{"formula": "Ga2AlAs3", "sg": "Cmc21, #36", "case": "(110)-oriented surface, 11.8 Å thick film", "xc": "r2SCAN", "calculated minimum direct energy gap [eV]": 1.806}
{"formula": "C54 TiSi2", "sg": "Fddd, #70", "case": "(010)-oriented surface, 10.2 Å thick film", "xc": "vdW-DF-C09", "D(E) averaged from about 0.2 eV below to about 0.2 eV above EF [states/eV per atom]": 0.559}
{"formula": "cubic SrF2", "case": "(111)-oriented surface, 10.2 Å thick film", "xc": "WC", "electron affinity χ [eV]": 0.4}
{"formula": "Pb3Se2Te", "sg": "Immm", "case": "(100) surface, 6.7 Å film", "xc": "MACE-MPA-0 (machine-learned potential)", "surface energy [J/m²]": 0.4}
{"formula": "Ga2AlN3", "sg": "P3m1, #156", "xc": "LDA", "calculated width of the largest electronic gap close to EF [eV]": 2.299, "calculated energy separation between the highest filled and lowest empty states [eV]": 2.299, "experiment": "Ga2AlN3 (alloy, P63mc): band gap 4.09 eV (film, photoluminescence peak)"}
{"formula": "TaWGe2Si2", "case": "(100) surface slab, ~8 Å thick, indexed on the ordered crystal's axes, outermost Ge replaced by Pt", "xc": "PBE", "average nearest-neighbor distance ⟨dNN⟩ [angstrom]": 2.638, "separation of the outermost nuclei along the surface normal [angstrom]": 7.078, "separation between a replacement atom and the closest atom in the rest of the thin film [angstrom]": 2.708}
{"formula": "cubic SrCrO3", "xc": "PBE", "maximum local spin moment [μB]": 1.421, "experiment": "SrCrO3 (tetragonal perovskite, P4/mmm): ordered moment 0.8 μB (for Cr, minority tetragonal phase)"}
{"formula": "MgZn3S3Se", "sg": "Cm", "case": "(010) surface, 3.9 Å film", "xc": "PBEsol", "average nearest-neighbor distance ⟨dNN⟩ [angstrom]": 2.277, "z_max − z_min of the slab's atomic positions [angstrom]": 2.775, "minimum interatomic distance [angstrom]": 2.236}
{"formula": "CsPbICl2", "sg": "P4/mmm, #123", "xc": "PET-OMAD-S (machine-learned potential)", "formation energy per atom [eV/atom]": -1.4}
{"formula": "FeB-type LaSi", "xc": "LDA", "unit-cell edge length a [angstrom]": 8.310, "b lattice parameter [angstrom]": 3.933, "lattice parameter c [angstrom]": 5.947, "experiment": "a = 8.38, b = 3.99, c = 6.02 Å (diffraction, on the paper's own axes)"}
{"formula": "Heusler MnNi2Si", "case": "(110)-oriented surface, 8.1 Å thick film", "xc": "PBE", "surface energy [J/m²]": 1.5}
{"formula": "HfSSe", "sg": "P3m1", "case": "sheet, 3 layers", "xc": "PBE", "remark": "doubtful", "electron affinity χ [eV]": 5.4}
{"formula": "CdZnS2", "sg": "P3m1, #156", "case": "neutral zinc vacancy, 36-atom cell, chemical potentials of the pure elements", "xc": "PET-OMat-S (machine-learned potential)", "defect formation enthalpy ΔHf [eV]": 3.8}
{"formula": "NaLiCl2", "sg": "P4/mmm, #123", "xc": "rev-vdW-DF2", "V/N [Å3/atom]": 20}
{"formula": "In4P3N", "sg": "P-43m, #215", "xc": "PET-OMAD-S (machine-learned potential)", "bulk modulus K [GPa]": 77}
{"formula": "Ga4P3N", "sg": "P-43m", "xc": "RPBE", "remark": "doubtful", "D(E) averaged from about 0.4 eV below to about 0.4 eV above EF [states/eV per atom]": 0.030}
{"formula": "CoNi3Si8", "sg": "Pmmm, #47", "xc": "r2SCAN", "unit-cell edge length a [angstrom]": 3.790, "b lattice parameter [angstrom]": 5.315, "lattice parameter c [angstrom]": 7.585}
{"formula": "2H-SiC", "sg": "P63mc", "case": "B substituting for C, 1 in 18", "xc": "PBEsol", "unit-cell edge length a [angstrom]": 3.086, "lattice parameter c [angstrom]": 5.085, "doped-site bond distance d_avg, averaged over the 4 nearest neighbours [angstrom]": 1.940, "volumetric strain based on volume per atom [%]": 1.251}
{"formula": "Pt3Al", "sg": "P4/mbm", "xc": "PBEsol", "D(E) averaged from about 0.4 eV below to about 0.4 eV above EF [states/eV per atom]": 0.527}
{"formula": "In6AlGaN8", "sg": "Cm, #8", "xc": "SevenNet-0 (machine-learned potential)", "bulk modulus K [GPa]": 131}
{"formula": "InAlPAs", "sg": "R3m, #160", "xc": "LDA", "calculated width of the largest electronic gap close to EF [eV]": 0.773, "calculated energy separation between the highest filled and lowest empty states [eV]": 0.773}
{"formula": "ZrTi3O8", "sg": "C222", "case": "neutral Ti vacancy (site 1 of 2), 36-atom cell, from the pure elements", "xc": "r2SCAN", "remark": "doubtful: it includes the strain energy of another functional's geometry", "defect formation enthalpy ΔHf [eV]": 14.4}
{"formula": "RhAl3", "sg": "Pm-3m", "case": "neutral Al-on-Rh antisite, 32-atom cell, Rh-rich", "xc": "PBE", "remark": "doubtful: it includes the strain energy of another functional's geometry", "defect formation enthalpy ΔHf [eV]": 2.6}
{"formula": "rhombohedral Bi", "sg": "R-3m", "case": "(11-20) surface, 13.6 Å film", "xc": "MACE-MPA-0 (machine-learned potential)", "surface energy [J/m²]": 0.3, "experiment": "Bi (phase not stated): mean surface energy 0.521 J/m² (512 K, in vacuum or argon)"}
{"formula": "tolbachite (CuCl2)", "sg": "C2/m", "xc": "LDA+U", "magnetization M [μB per atom]": 0.3}
{"formula": "half-Heusler YAuPb", "case": "neutral antisite gold on the yttrium sublattice, supercell of 24 atoms", "xc": "PBEsol", "D(E) averaged from about 0.4 eV below to about 0.4 eV above EF [states/eV per atom]": 0.296}
{"formula": "Mg2SnS3", "sg": "Immm, #71", "case": "(010)-oriented surface, 11.0 Å thick film", "xc": "r2SCAN", "calculated E_gap [eV]": 2.2}
{"formula": "SrGa2", "sg": "P6/mmm, #191", "case": "neutral strontium vacancy, supercell of 24 atoms", "xc": "r2SCAN", "mean outward displacement of first-shell atoms from the defect site [angstrom]": -0.008, "maximum host-atom displacement Δr_max [angstrom]": 0.010}
{"formula": "CrTiCN", "sg": "P4/mmm", "xc": "LDA", "remark": "not the ground state", "V/N [Å3/atom]": 9}
{"formula": "Sb2Se3", "sg": "Pnma", "case": "sheet, 2 layers", "xc": "HSE06+D3(BJ)", "calculated E_gap [eV]": 1.2, "experiment": "bulk Sb2Se3 (Pnma): band gap 1.2 eV (300 K)"}
{"formula": "TiTaSi4", "sg": "C2/m, #12", "xc": "PBEsol", "V/N [Å3/atom]": 14}
{"formula": "Sr3P4", "sg": "P1, #1", "case": "neutral phosphorus vacancy (8-fold site), P-rich limit, 28-atom supercell", "xc": "r2SCAN", "defect formation enthalpy ΔHf [eV]": 1.8}